formula, symmetry, expt., method, remark, magnetization M [Bohr magnetons per atom]
Nb18Li17CsO36, P-3, -, r2SCAN, -, 0.00
Sr2CuGa2As3, P-6m2, -, r2SCAN+rVV10, -, 0.00
MnLa3Si5, Fdd2, -, r2SCAN, -, 0.41
Cs2TeO4, Pnma, -, r2SCAN, -, 0.00
Ga2Be6Cd27S35, P1, -, r2SCANh, -, 0.00
BiRe3Zr4Ba, P4/nmm, -, PBEsol, -, 0.00
Zr4CuP5, P2/m, -, r2SCAN, -, 0.00
Bi2GeTe4, R-3m, -, r2SCAN+rVV10, -, 0.00
TaRbO3, R3m, -, HSE06, -, 0.00
Ra2PO2N2H, Pnma, -, r2SCAN+rVV10, -, 0.00
In2ZrSiTe, P4/nmm, -, r2SCAN+rVV10, -, 0.00
HgNa2Se2, C2/m, -, r2SCAN+rVV10, -, 0.00
CoFe4SiB2, I4/mcm, "CoFe4SiB2 (alloy, tetragonal Cr5B3 type, I4/mcm): saturation moment per atom = 0.905 μB (5 K, SQUID magnetometry)", r2SCAN, -, 1.27
CsB4O6, P-3, -, r2SCAN, -, 0.00
Re4MnNi4As2TeO28, P312, -, r2SCAN+U+rVV10, the magnetic order is undecided, 0.03
ZrNi2Cd3, Fd-3m, -, r2SCAN, -, 0.00
Bi12Ir4Ba, Im-3, -, r2SCAN, -, 0.00
Al2CdSiSb4, I-42m, -, r2SCAN+rVV10, -, 0.00
Co2Zr4C, Fd-3m, -, r2SCAN, -, 0.00
Pt5Y3Se, I4/mmm, -, r2SCAN, -, 0.00
Li2TeO4, R-3c, -, r2SCAN, -, 0.00
GaPtSi, P4/nmm, -, r2SCAN, -, 0.00
Ti3Sb, Cmme, -, r2SCAN, -, 0.00
Pd3Ni5, R-3m, -, r2SCAN, -, 0.61
CrMg30CaO32, P4/mmm, -, r2SCAN+U, -, 0.06
CdKAs, P4/nmm, -, r2SCAN+rVV10, -, 0.00
Ir4Si3As2Te3, Pc, -, r2SCAN+rVV10, -, 0.00
AgCO3, Cmcm, -, r2SCAN, -, 0.00
NaOH·H2O, Pca21, -, r2SCAN+rVV10, -, 0.00
Rh5AgSn2, I41/amd, -, r2SCAN, -, 0.00
HfAcPS2, Pnma, -, rev-vdW-DF2, -, 0.00
Al2Mg6O9, P-31m, -, r2SCAN, -, 0.00